Calculated properties

At the HSE06 level, Mo1 Na2 O2 Se2 (space group C2/c) (on the lattice of Na2MoO2S2) (remark: doubtful: it relaxed to a cell whose proportions differ from the given one's by over 8%) shows a calculated electronic band gap of 2.05 eV.

According to HSE06, wurtzite BAs (space group P63mc) has a calculated electronic band gap of 1.81 eV. Experimentally, BAs (zincblende, F-43m) has a band gap of 1.83 eV (single crystal, UV-Vis transmission).

At the HSE12 level, In1 Li2 Pt1 (space group F-43m) shows a calculated electronic band gap of 0.00 eV.

According to HSE06, C1 Cd1 N2 (space group R-3m) has a calculated electronic band gap of 3.63 eV.

According to N12-SX, Cd3Mg3S4Se2 (space group P3m1) has a calculated electronic band gap of 2.91 eV.

According to LDA, La2 Li1 Nb1 O6 (space group P2_1/c) (-0.5% biaxial strain in the (001) plane) has a calculated electronic band gap of 3.37 eV.

According to r2SCAN, ordered Mg0.5Cd0.5Se0.5Te0.5 (space group R3m) (on the lattice of MgZnSeTe) has a calculated electronic band gap of 1.74 eV.

At the LDA level, ordered Ca2SnTe1.5Se1.5 (space group C2/m) shows a calculated electronic band gap of 1.23 eV.

At the HSE06 level, Ag1 Ba4 Li3 P4 (space group Imm2) shows a calculated electronic band gap of 1.39 eV.

According to HSE12s, Au1 Ga6 La1 (space group P4/mmm) (at 5 GPa) has a calculated electronic band gap of 0.00 eV.

According to HSE06, Cu4 Mg1 Sc1 (space group F-43m) (-1% uniaxial strain along [111]) has a calculated electronic band gap of 0.00 eV.

At the B3LYP level, Ag1 Ga4 In1 Se4 Te4 (space group P-42m) shows a calculated electronic band gap of 1.53 eV.

At the PBEsol level, Ba2 O3 Sr1 (space group Cmcm) (at 6 GPa) shows a calculated electronic band gap of 2.50 eV.

According to HSE06+D3, cinnabar (HgS) (+0.75% shear strain between [0001] and [1-100]) has a calculated electronic band gap of 2.58 eV. In the lab, unstrained HgS (hexagonal, P3121) shows a band gap of 2.0 eV (300 K).

According to HSE06, Co1 Hf1 Zn1 (space group Cmcm) has a calculated electronic band gap of 0.00 eV.

According to r2SCAN, Co1 Ir3 Sc6 Sn2 (space group I4mm) has a calculated electronic band gap of 0.00 eV.

According to HSE06, Cs2 O8 S2 Sr1 (space group R-3m) has a calculated electronic band gap of 7.57 eV.

According to HSE06, BiAsO4 (space group Pbcn) has a calculated electronic band gap of 4.29 eV.

According to HSE06, InAl2N3 (space group I-4m2) (+1% biaxial strain in the (001) plane) has a calculated electronic band gap of 2.93 eV.

According to DSH, ordered Ga0.5Al0.5BN2 (space group R3m) (+1% biaxial strain in the (0001) plane, other dimensions held) has a calculated electronic band gap of 4.87 eV.

At the PBEsol level, O2 Sr1 Zn1 (space group Pnma) (at 8 GPa) shows a calculated electronic band gap of 2.18 eV. In experiments on O2 Sr1 Zn1 (Pnma), the band gap is 3.95 eV (nanostructure, optical absorption edge).

At the HSE06 level, Mg4ZnSn (space group P4/mmm) shows a calculated electronic band gap of 0.00 eV.

At the HSE06+D3(BJ) level, Nb3 S8 Sn1 (space group P-3m1) shows a calculated electronic band gap of 0.00 eV.

According to PBEsol+U, pyrite FeS2 (space group Pa-3) (at 5 GPa) has a calculated electronic band gap of 1.37 eV.

According to PBEsol, As2 B4 In1 P3 (space group R3m) (at 1.5 GPa) has a calculated electronic band gap of 0.00 eV.

At the HISS+SOC level, Ir1 Pt1 (space group R-3m) (on the lattice of IrRh) shows a calculated electronic band gap of 0.00 eV.

According to GAM, ordered Rb0.5Na0.5ZnAs (space group P-3m1) (on the lattice of RbNaZn2P2) has a calculated electronic band gap of 0.46 eV.

At the DD-r2SCANH level, Cd1 S4 Te2 Zn5 (space group Cm) shows a calculated electronic band gap of 2.20 eV.

At the HISS+SOC level, ordered Hf1.5Zr0.5CN (space group Cmmm) shows a calculated electronic band gap of 0.00 eV.

At the DSH level, Cu3 K1 S2 (space group P-3m1) shows a calculated electronic band gap of 3.39 eV. When Cu3 K1 S2 (C2/m) is measured, the band gap is 1.46 eV (powder, UV-vis absorption).

At the HISS level, Au1 Bi1 O6 Sr2 (space group C2/m) (+1.6% biaxial strain in the (010) plane, other dimensions held) shows a calculated electronic band gap of 3.52 eV.

According to r2SCAN+D3(BJ), Bi1 F1 S1 (space group P3m1) has a calculated electronic band gap of 1.80 eV.